Computed values

Calculations on Ga7P4Sb3 (space group R3m) ((11-20) biaxial strain, ε = +1.5%) with DFT (r2SCAN) yield a perpendicular strain ε⊥ along the (11-20) normal of -0.808 %.

With DFT-PBEsol, we obtain for Pb3Ge3S2Se4 (space group P-3m1) a formation enthalpy of -0.38 eV/atom.

With CHGNet 0.3.0 (machine-learned potential), we obtain for S5Sn6 (space group C2/m) (uniaxial strain ∥ [001]: +0.8%) (remark: doubtful: it relaxed to a cell whose proportions differ from the given one's by over 8%) a total energy per atom referenced to zero strain of 0.011 meV per atom and a uniaxial stress (+ tensile, − compressive) of -0.004 GPa.

Calculations on Bi2CuS4 (space group C2/m) with DFT-PBEsol yield a density of states N(E) averaged over approximately EF ± 0.4 eV of 0.458 states/eV per atom.

Calculations on ClCu4I3 (space group P-43m) (-1.5% biaxial strain parallel to (001), zero out-of-plane strain) with DFT (r2SCAN) yield a mean nearest-neighbour (NN) spacing of 2.437 Å, a shortest Cl–neighbor distance in the first coordination shell of 2.357 Å and a longest center-to-vertex distance in the Cl coordination polyhedron of 2.357 Å.

With DFT-PBEsol, we obtain for ferruccite (NaBF4) (space group Cmcm) a longest center-to-vertex distance in the Na coordination polyhedron of 2.557 Å.

Calculations on NaAgI6 (space group P-1) with PET-OMAD-S (machine-learned potential) yield an atomic volume of 40.9 Å³ per atom.

With vdW-DF3-opt2, we obtain for BGaP2 (space group R3m) a calculated direct band gap of 0.789 eV.

With HSEsol, we obtain for CdZn4Se2Te3 (space group C2/m) (at 1.5 GPa) a calculated band gap of 0.00 eV.

Calculations on Al4As4InSb (space group I-4m2) ((001) biaxial strain, ε = +2.4%) with DFT (r2SCAN) yield an atomic volume of 25.7 Å³ per atom.

Calculations on Br5ClHfK2 (space group I4mm) (using the Rb2HfClBr5 cell parameters) with hybrid DFT (HSE06) yield a mean nearest-neighbour (NN) spacing of 2.833 Å and an average nearest-neighbor distance at the 12-coordinate K site of 3.824 Å.

Calculations on S5Sn3Te3Zr (space group P3m1) (pressure: 1 GPa) with rev-vdW-DF2 yield an atomic volume of 25.3 Å³ per atom.

With r2SCAN+D3(BJ), we obtain for F6NO2Sb (space group Cmmm) (remark: doubtful: two programs disagree under rev-vdW-DF2) an atomic volume of 12.9 Å³ per atom.

With DFT (r2SCAN), we obtain for Bi2SbAsS6Se2 (space group P1) an atomic volume of 30.4 Å³ per atom.

Calculations on Pb3S4Se2Sn3 (space group P3m1) (uniaxial strain ∥ [11-20]: -2%) with r2SCAN+SOC (remark: doubtful: the cells may differ in a second way, such as a distortion that only some of them made, so their differences needn't come from the stated change) yield an atomic volume of 26.7 Å³ per atom.

Calculations on AsCoCu (space group F-43m) with PBEsol+DMFT yield a highest long-lived on-site d-electron moment in the paramagnetic (PM) phase of 0.364 Bohr magnetons, a largest unscreened (instantaneous) d-shell local moment of 1.465 Bohr magnetons and a quasiparticle mass enhancement of 1.531.

With PBEsol+SOC, we obtain for AgCoCuW (space group F-43m) a calculated band gap of 0.00 eV.

With SevenNet-0 (machine-learned potential), we obtain for PdTa6V2 (space group Immm) (uniaxial strain ∥ [010]: +1%) (remark: doubtful: it relaxed to a cell whose proportions differ from the given one's by over 8%) a total energy per atom referenced to zero strain of 0.336 meV per atom and a uniaxial stress (+ tensile, − compressive) of 0.631 GPa.

With DFT-PBEsol, we obtain for Al3BN4 (space group Imm2) a conduction-band effective mass of 0.45 m₀.

Calculations on AuIrY2 (space group Fm-3m) with PET-MAD-S 1.6 (machine-learned potential) yield a bulk modulus of 94 GPa.

With DFT (LDA), we obtain for BiCa2Cu2Sb (space group P-4m2) an atomic volume of 22.1 Å³ per atom.

Calculations on BaHS2V (space group P4/mmm) with DFT (r2SCAN) yield an atomic volume of 19.1 Å³ per atom.

With WC, we obtain for half-Heusler zirconium nickel tin an atomic volume of 18.6 Å³ per atom. Experiment gives it a volume of 19.04 Å³/atom (diffraction).

With DFT-PBEsol, we obtain for N4Ti3V2 (space group C2/m) (pressure: 16 GPa) an atomic volume of 9.3 Å³ per atom.